Simulation summary

Within DFT-PBE, TaTiCo4Al2 in P4/mmm ((2+2) SL) is found to have a calculated band gap of 0.00 eV. Hf5Nb in Cm was studied in DFT-PBE, where its calculated band gap equals 0.00 eV. Ag2Se in Fm-3m was studied in DFT-r2SCAN, where its calculated band gap equals 0.00 eV. In experiments on Ag2Se (P212121), the band gap is 0.2 eV (polycrystal). Within revPBE, CoNiSi2Ge2 in P4mm ((1+1) SL) is found to have a calculated band gap of 0.00 eV. Within DFT-HSE06, KNaLi2Te2 in Pccm ((2+2) SL) is found to have a calculated band gap of 3.13 eV. Within LDA (VWN), a sheet of MoTe2 (two layers, parallel, Te over a hollow) is found to have a calculated band gap of 0.98 eV. CdZnO2 in P4/mmm was studied in DFT-PBE, where its calculated band gap equals 0.00 eV. Within DFT-r2SCAN, MoNiCuAl in Pmmm is found to have a calculated band gap of 0.00 eV.